| Formula | Space group | Case | Functional | Remark | Result | lab value |
|---|---|---|---|---|---|---|
| 4Hb-TaS2 | P63/mmc | sheet, 1 layer | r²SCAN+D3(BJ) | - | vacuum work function 5.13 eV | TaS2 (P-3m1): work function = 5.2 eV |
| orthorhombic CuRb2Br3 | #62 | sulfur incorporated on the bromine sublattice (site 1 of 3), site fraction 1/24 | HSE | - | calculated max. energy gap near E_F 2.135 eV; calculated electronic gap between occupied and empty levels 1.423 eV; net spin magnetic moment per cell 1 μ_B; highest spin magnetic moment among all atomic sites 0.338 μ_B | - |
| Mg4SnSeS2Te2 | Pm | - | GGA-PBEsol | - | volume per atom 22.4 Å³/atom | - |
| orthorhombic Al2Ga3P5 (010) | #44 | slab thickness = 9.6 Å | LDA | - | calculated smallest direct gap 1.426 eV | - |
| hexagonal GaMg3 (11-20) | #187 | slab thickness = 4.8 Å | HISS | - | vacuum work function 3.45 eV | - |
| V4NiGa | Cmmm | - | GGA-PBEsol | - | volume per atom 12.6 Å³/atom | - |
| orthorhombic CdAg2GeS4 | #31 | tungsten incorporated on the silver sublattice, site fraction 1/8 | r²SCAN | - | substitution energy 3.00 eV | - |
| tetragonal SnAs | #107 | - | GGA-PBEsol | - | enthalpy of formation -0.09 eV per atom | - |
| monoclinic Sn3In5AuCu3 | #8 | - | r²SCAN | - | density 8.296 g/cm³; average nearest-neighbor distance 2.754 Å; unit-cell edge length a 9.053 Å; b-axis lattice constant 9.065 Å; c lattice constant 7.859 Å; interaxial angle β in the conventional cell 125.1 ° | - |
| tetragonal Zr2Si | #140 | sodium incorporated on the silicon sublattice, site fraction 1/8 | r²SCAN | - | density of states N(E) averaged over approximately E_F ± 0.4 eV 0.590 states/eV per atom | - |
| orthorhombic Gd2S3 (001) | #62 | slab thickness = 15.1 Å | PET-OMat-S (machine-learned potential) | - | surface energy per unit area 0.99 J/m2 | - |
| tetragonal Zn2CaSr3 | #123 | - | GGA-PBEsol | without LO-TO splitting | top zone-centre optical mode 131 cm-1 | - |